BLYP gives IrLaScSr$_{2}$ [P4/mmm] a ΔH$_{f}$ of -0.09 eV per atom.
PBEsol gives calcium monophosphide [P$\bar{6}$m2] a ΔH$_{f}$ of -1.09 eV per atom.
LDA predicts that AuPd$_{4}$La [Cmmm] (remark: doubtful: it includes the strain energy of another functional's geometry) has a ΔH$_{f}$ of -0.57 eV per atom.
rev-vdW-DF2 predicts that AsSeCl [P3m1] has a ΔH$_{f}$ of -0.46 eV per atom.
MACE-MPA-0 (machine-learned potential) predicts that Mg$_{2}$Cd$_{3}$S$_{4}$Se [R3m] has a ΔH$_{f}$ of -0.94 eV per atom.
HSE06 gives Al$_{2}$Cu$_{2}$Ag$_{2}$ZrHf [P$\bar{4}$m2] (remark: doubtful: it includes the strain energy of another functional's geometry) a ΔH$_{f}$ of -0.21 eV per atom.
TPSS gives V$_{2}$TaC$_{2}$ [R$\bar{3}$m] a ΔH$_{f}$ of -0.59 eV per atom.
PBEsol predicts that AgCs$_{3}$O$_{2}$ [Ibam] has a ΔH$_{f}$ of -0.89 eV per atom.
PBEsol gives Ag2SnSb [R3m] a ΔH$_{f}$ of 0.09 eV per atom.
PBEsol predicts that Au$_{8}$Pt$_{2}$NbTa [C2/m] has a ΔH$_{f}$ of -0.10 eV per atom.
SOGGA predicts that TlRbKI$_{3}$ [C2/c] has a ΔH$_{f}$ of -1.29 eV per atom.
r²SCAN-L predicts that TaHf$_{3}$N$_{4}$ [P$\bar{6}$m2] has a ΔH$_{f}$ of -1.67 eV per atom.
r2SCAN predicts that Ni$_{2}$ScB$_{2}$ [C2/c] has a ΔH$_{f}$ of -0.59 eV per atom.
HSE06 predicts that HfNbTa2C4 [P2/m] (remark: doubtful: it includes the strain energy of another functional's geometry) has a ΔH$_{f}$ of -0.83 eV per atom.
PBEsol+D3(BJ) predicts that Cu$_{5}$Sr [F$\bar{4}$3m] has a ΔH$_{f}$ of 0.10 eV per atom.
r2SCAN predicts that Ga$_{2}$Au$_{3}$CuCa$_{4}$ [Cm] has a ΔH$_{f}$ of -0.64 eV per atom.
r2SCAN gives Mg$_{4}$Sr [I4/m] a ΔH$_{f}$ of 0.01 eV per atom.
rSCAN predicts that Sr2CaO3 [P-3m1] has a ΔH$_{f}$ of -3.07 eV per atom.
HSE06 gives SnInZn$_{3}$Se$_{2}$ [R$\bar{3}$m] a ΔH$_{f}$ of -0.10 eV per atom.
LDA predicts that ScTa3Zr2 [P-62m] (remark: doubtful: it includes the strain energy of another functional's geometry) has a ΔH$_{f}$ of 0.26 eV per atom.
PBEsol gives BaAgP [I41md] a ΔH$_{f}$ of -0.75 eV per atom.
N12 predicts that aluminum nitride [R3m] has a ΔH$_{f}$ of -1.25 eV per atom. In experiments on AlN (P63mc), the formation enthalpy is -76.47 kcal/mol (single crystal, 298.15 K, direct nitridation calorimetry).
MACE-MPA-0 (machine-learned potential) gives Y$_{2}$TeSe [P4mm] a ΔH$_{f}$ of -1.52 eV per atom.
r2SCAN predicts that TiHf$_{3}$CN$_{3}$ [Pmm2] has a ΔH$_{f}$ of -1.73 eV per atom.
PET-OMat-S (machine-learned potential) predicts that CuZr2Sb3 [P-4m2] has a ΔH$_{f}$ of -0.46 eV per atom.
r2SCAN gives Al$_{3}$Ga$_{2}$In$_{2}$P$_{7}$ [R3m] a ΔH$_{f}$ of -0.55 eV per atom.
LAK predicts that PbSn$_{3}$ [Pm$\bar{3}$m] has a ΔH$_{f}$ of 0.32 eV per atom.
revTPSS gives AgPdLaCa [F$\bar{4}$3m] a ΔH$_{f}$ of -0.40 eV per atom.
r2SCAN predicts that Pb5Si2C [Cmm2] has a ΔH$_{f}$ of 0.48 eV per atom.
MACE-MPA-0 (machine-learned potential) gives Zr3Sc3Ru2Pd4 [I4/mmm] a ΔH$_{f}$ of -0.73 eV per atom.
PBEsol predicts that strontium disilicide [P6$_{3}$/mmc] has a ΔH$_{f}$ of -0.39 eV per atom. In experiments on SrSi2 (I41/amd), the formation enthalpy is -120.9 kJ/mol (298 K, Knudsen effusion mass spectrometry and weight loss).
r2SCAN predicts that AuAlS2 [I-42d] has a ΔH$_{f}$ of -0.73 eV per atom.